Simulation summary

In experiments on PdSe2 (orthorhombic puckered pentagonal layered, Pbca), the highest zone-centre phonon is 271.5 cm⁻¹ (300 K, Raman). optB88-vdW predicts that PdSe2 (space group #14) (remark: without LO-TO splitting) has a top zone-centre optical mode of 231 cm^-1. DFT (PBEsol) gives Li3InMn4Sn4 (space group #107) a mean atomic volume of 18.2 Å3/atom. DFT (r2SCAN) gives Ga5PAsSb3 (space group R3m) (-0.8% biaxial strain in the (10-10) plane) a strain energy of 1.210 meV atom⁻¹ and an average of the two in-plane principal stresses (tension taken as positive) of -0.986 GPa. r2SCAN+D3(BJ) predicts that ZnAl2O4 spinel (space group Fd-3m) (-1.5% uniaxial strain along [111]) has a strain energy of 2.412 meV atom⁻¹ and an applied uniaxial stress (σ > 0 for tension) of -5.497 GPa.